Simulation summary

orthorhombic PdF4 (space group Cmce), atomically thin sheet, 3 ML; rVV10; vacuum work function: 9.41 eV
hexagonal TiPdSi (space group P-62m), (10-10) surface, thickness t = 9.2 Å; HSE06; vacuum work function: 4.37 eV
tetragonal Ti2AlSn (space group P4/mmm), hafnium at the titanium position, site fraction 1/16; r²SCAN; a: 4.100 Å; unit-cell parameter c: 4.187 Å; average bond length at the dopant site (12 nearest neighbors): 2.954 Å; ΔV_atom/V_atom: 0.997 %
Cd5S2Se3 (space group Imm2), (100) surface, 8.5 Å film; HSEsol; calculated electronic band gap: 2.31 eV
orthorhombic CaNiIn4 (space group Cmcm), (110) surface, thickness t = 12.7 Å; HISS (remark: doubtful: it includes the strain energy of another functional's geometry); γ_surf: 0.91 J/m^2
tetragonal Na4OBr2 (space group I4/mmm); LDA; V/N: 20.2 A^3/atom [measured: volume 21.77 Å³/atom (diffraction)]
monoclinic BaAgBiSe3 (space group P21/m), (010) surface, thickness t = 8.5 Å; HSE06; nearest-neighbor distance averaged over all atoms: 2.764 Å; slab thickness d between the centres of the outermost atoms: 7.816 Å; shortest interatomic distance: 2.573 Å
trigonal CoNiCu6 (space group P3m1), (11-20) surface, thickness t = 3.7 Å; HSE06; net magnetization: 0.37 μB per atom
MgRh2PdB (space group P4/mmm), neutral Pd-on-Rh antisite, 30-atom cell; r²SCAN; DOS near E_F (about ±0.4 eV): 0.677 states/eV per atom
trigonal Mo3MnGa2C2 (space group P3m1); PBEsol; DOS near E_F (about ±0.2 eV): 0.491 states/eV per atom; spin polarization around the Fermi energy: -34.41 %; arithmetic mean of the Voigt and Reuss shear moduli: 108.6 GPa; Hill Young's modulus E_H: 276.8 GPa; C11: 324.2 GPa; C12: 108.4 GPa
orthorhombic Pd4MnPt5Ni4 (space group Amm2); r²SCAN; V/N: 13.8 A^3/atom
rhombohedral Zr2Ni3Sn2 (space group R3m), (11-20) surface, thickness t = 6.5 Å; HISS; DOS near E_F (about ±0.2 eV): 0.496 states/eV per atom